We ran revPBE on LiCoPO4 (space group R-3) (remark: doubtful: it includes the strain energy of another functional's geometry) and found that its enthalpy of formation is -1.72 eV atom⁻¹.
When TaWCo6 (space group P-6m2) is calculated with DFT (PBE), the enthalpy of formation is -0.16 eV atom⁻¹.
We ran DFT (PBEsol) on BaPbSn2O6 (space group P4/mmm) and found that its enthalpy of formation is -1.87 eV atom⁻¹.
We ran DFT (PBEsol) on TaVSiGe (space group Pmm2) and found that its enthalpy of formation is -0.28 eV atom⁻¹.
When CuAsBr4 (space group C2/m) is calculated with PBE+D3(BJ), the enthalpy of formation is -0.49 eV atom⁻¹.
When Mg3Zn2S5 (space group C2/m) is calculated with MACE-MPA-0 (machine-learned potential), the enthalpy of formation is -1.05 eV atom⁻¹.
When Ge4SSe3 (space group Pm) is calculated with DFT-LDA (remark: doubtful: it includes the strain energy of another functional's geometry), the enthalpy of formation is -0.24 eV atom⁻¹.
When Sr2FePtO6 (space group P4/mmm) is calculated with DFT-LDA (remark: doubtful: it includes the strain energy of another functional's geometry), the enthalpy of formation is -1.99 eV atom⁻¹.
We ran DFT (PBEsol) on Cr3Mn3Pt2 (space group P-6m2) and found that its enthalpy of formation is -0.15 eV atom⁻¹.
We ran PET-OMAD-S (machine-learned potential) on Nb2Ta3C5 (space group R3m) and found that its enthalpy of formation is -0.09 eV atom⁻¹.
We ran SCAN on CsKPdF6 (space group F-43m) and found that its enthalpy of formation is -2.31 eV atom⁻¹.
We ran PET-MAD-S 1.6 (machine-learned potential) on K2NiF4-type Rb2MgF4 (space group I4/mmm) and found that its enthalpy of formation is -3.39 eV atom⁻¹.
We ran PBEsol+SOC on a freestanding sheet of Hf2S3Se (remark: doubtful: it includes the strain energy of another functional's geometry) and found that its enthalpy of formation is -1.51 eV atom⁻¹.
We ran DFT (PBE) on Sn2Si3Ge5 (space group Cm) (remark: doubtful: it includes the strain energy of another functional's geometry) and found that its enthalpy of formation is 0.09 eV atom⁻¹.
We ran MACE-MPA-0 (machine-learned potential) on ScIn2P2Sb (space group P-6m2) (remark: doubtful: it includes the strain energy of another functional's geometry) and found that its enthalpy of formation is -0.05 eV atom⁻¹.
When TiSiC2 (space group P3m1) is calculated with AM05 (remark: doubtful: it includes the strain energy of another functional's geometry), the enthalpy of formation is -0.12 eV atom⁻¹.
We ran PET-MAD-S 1.6 (machine-learned potential) on NaHfAl4 (space group Pm) and found that its enthalpy of formation is 0.02 eV atom⁻¹.
We ran MACE-MPA-0 (machine-learned potential) on Sn4C3Ge (space group P-43m) and found that its enthalpy of formation is 0.69 eV atom⁻¹.
In the lab, LaPO4 (P21/c) shows a formation enthalpy of -1994 kJ/mol (powder, 298 K, oxide melt solution calorimetry). When lanthanum phosphate (LaPO4) (space group Cmcm) is calculated with DFT (PBE) (remark: doubtful: it includes the strain energy of another functional's geometry), the enthalpy of formation is -2.55 eV atom⁻¹.
When Hf4Co7Ge6 (space group Im-3m) is calculated with PW91 (remark: doubtful: it includes the strain energy of another functional's geometry), the enthalpy of formation is -0.58 eV atom⁻¹.
When Au4PbSiSb4 (space group Amm2) is calculated with r2SCAN+rVV10 (remark: doubtful: it includes the strain energy of another functional's geometry), the enthalpy of formation is 0.21 eV atom⁻¹.
We ran r2SCAN meta-GGA on CdSn2Te3 (space group P-3m1) and found that its enthalpy of formation is -0.31 eV atom⁻¹.
When InBAsSb (space group Pmm2) is calculated with AM05, the enthalpy of formation is 0.28 eV atom⁻¹.
We ran DFT (PBE) on BaCaPI (space group Pmm2) and found that its enthalpy of formation is -1.26 eV atom⁻¹.